DFT results

Ru3CoAl4 [Cmmm, no. 65] by WC (remark: doubtful: it includes the strain energy of another functional's geometry) => E_f -0.62 eV per atom
HfSi2O6 [C222, no. 21], P = 20 GPa by HSE06@PBE => theoretical VBM–CBM gap 3.85 eV
InHfZr4N4 [Cm, no. 8] by DFT-LDA (remark: doubtful: it includes the strain energy of another functional's geometry) => E_f -1.32 eV per atom
Eu3SnZnTe5 [R3m, no. 160], P = 2 GPa by hybrid DFT (HSE06) => largest on-site spin moment 6.958 Bohr magnetons
K6Na6BiP3 [Cm, no. 8] by PET-MAD-S 1.6 (machine-learned potential) => lowest optical-branch frequency at the BZ center (negative for an imaginary mode) 52.44 1/cm
SrZrO3 [Pnma], +1.2% uniaxial strain along [100] by CAM-B3LYP => theoretical VBM–CBM gap 8.57 eV
Fe [Fm-3m, no. 225], uniaxial strain ∥ [111]: +0.5% by rMS-RPBEl (remark: doubtful) => mean atomic volume 12.0 Å^3/atom; vs measured: unstrained Fe (Fm-3m): volume 11.58 Å³/atom (diffraction)
MgCdHg2Se4 [I-42m] by DFT (r2SCAN) => theoretical VBM–CBM gap 0.64 eV
BaSn2O3 [C2/c, no. 15] by mBEEF (remark: doubtful: it includes the strain energy of another functional's geometry) => E_f -2.01 eV per atom
AlGaO3 [R3c, no. 161] by hybrid DFT (HSE06) => theoretical VBM–CBM gap 5.83 eV; vs measured: AlGaO3 (alloy, R-3c): band gap 6.45 eV (film, XPS energy-loss onset)
K2MoF6 [P-3m1, no. 164] by WC+SOC => density of electronic states g(E) within roughly 0.2 eV on either side of the Fermi level 0.818 states/eV per atom, largest on-site spin moment 1.204 Bohr magnetons
SrO4 [C2/c] by DFT (r2SCAN) => unit cell dimension a 4.906 Å, lattice parameter b 7.957 Å, lattice parameter c 6.362 Å, density 4.063 g/cm3, average nearest-neighbor distance 1.585 Å, β (conventional cell) 93.52 degrees